When Pt2Co2GeSi3 (space group Pm) is calculated with MACE-MPA-0 (machine-learned potential) (remark: without LO-TO splitting), the ω_max(Γ) is 393 cm^-1.
When Mg2HgO3 (space group P-3m1) is calculated with MACE-MPA-0 (machine-learned potential) (remark: without LO-TO splitting), the ω_max(Γ) is 512 cm^-1.
We ran PET-OMAD-S (machine-learned potential) on Ga5YN6 (space group P-3m1) (remark: without LO-TO splitting) and found that its ω_max(Γ) is 645 cm^-1.
When c-boron phosphide ((001) plane strained biaxially by +3%, remaining dimensions unchanged) is calculated with MACE-MPA-0 (machine-learned potential) (remark: without LO-TO splitting), the ω_max(Γ) is 473 cm^-1. As measured, unstrained BP (zinc blende, F-43m) has a highest zone-centre phonon of 794 cm⁻¹ (300 K, Raman scattering).
We ran MACE-MPA-0 (machine-learned potential) on NbSrO2Se (space group P4/mmm) (remark: without LO-TO splitting) and found that its ω_max(Γ) is 367 cm^-1.
We ran DFT (PBE) on B2PN (space group P-4m2) (remark: without LO-TO splitting) and found that its ω_max(Γ) is 895 cm^-1.
When α′-InAg3 (space group Pm-3m) is calculated with r²SCAN+D4 (remark: without LO-TO splitting), the ω_max(Γ) is 153 cm^-1.
We ran MACE-MPA-0 (machine-learned potential) on NaLuZr2O6 (space group Fm-3m) (remark: without LO-TO splitting) and found that its ω_max(Γ) is 880 cm^-1.
We ran PET-OMAD-S (machine-learned potential) on Sc4Ga3PN8 (space group Pm) (remark: without LO-TO splitting) and found that its ω_max(Γ) is 736 cm^-1.
We ran LAK on a freestanding sheet of LiBr (lithium bromide) (remark: doubtful; without LO-TO splitting) and found that its ω_max(Γ) is 648 cm^-1.
We ran DFT (r2SCAN) on SnSi7C8 (space group Pm) (remark: without LO-TO splitting) and found that its ω_max(Γ) is 927 cm^-1.
When AlScGdN3 (space group Imm2) is calculated with PET-OMat-S+D3(BJ) (machine-learned potential) (remark: without LO-TO splitting), the ω_max(Γ) is 624 cm^-1.
We ran DFT (PBEsol) on L12 Co3Ti (remark: without LO-TO splitting) and found that its ω_max(Γ) is 292 cm^-1.
When In6P5As (space group P3m1) is calculated with GFN1-xTB (tight binding) (remark: without LO-TO splitting), the ω_max(Γ) is 352 cm^-1.
We ran DFT (LDA) on FeS (ferrous sulfide) (space group P4/nmm) ((001) biaxial strain, ε = +0.8%) (remark: doubtful: differences from other cells or methods may come from unequal k-meshes, smearings or other settings; without LO-TO splitting) and found that its ω_max(Γ) is 432 cm^-1.
When TaTi (space group Cmmm) (uniaxial ε_[100] = +2.4%, ε⊥ = 0) is calculated with EAM (force field) (remark: without LO-TO splitting), the ω_max(Γ) is 231 cm^-1.
When GeSb2S4 (space group I-4m2) is calculated with DFT (PBE) (remark: without LO-TO splitting), the ω_max(Γ) is 212 cm^-1.
We ran AM05 on C (carbon) (space group Fd-3m) (remark: without LO-TO splitting) and found that its ω_max(Γ) is 1313 cm^-1. When C (Fd-3m) is measured, the highest zone-centre phonon is 1332 cm⁻¹ (diamond, single crystal, Raman).
When diamond-cubic germanium is calculated with DFT (LDA) (remark: without LO-TO splitting), the ω_max(Γ) is 289 cm^-1. Experiment gives it a highest zone-centre phonon of 300.7 cm⁻¹ (diamond, single crystal, 298 K, Raman scattering).
We ran CHGNet 0.3.0 (machine-learned potential) on Cu3InO2 (space group R-3m) (remark: without LO-TO splitting) and found that its ω_max(Γ) is 490 cm^-1.
We ran PET-OMat-S (machine-learned potential) on MoW (space group Cmmm) ((010) biaxial strain, ε = +1%) (remark: without LO-TO splitting) and found that its ω_max(Γ) is 234 cm^-1.
When GaYN2 (space group P3m1) is calculated with DFT (PBE) (remark: without LO-TO splitting), the ω_max(Γ) is 606 cm^-1.
We ran SevenNet-0 (machine-learned potential) on BePt2Ge (space group Fm-3m) (remark: without LO-TO splitting) and found that its ω_max(Γ) is 104 cm^-1.
When CdHgSe2 (space group R3m) is calculated with DFT (r2SCAN) (remark: without LO-TO splitting), the ω_max(Γ) is 180 cm^-1.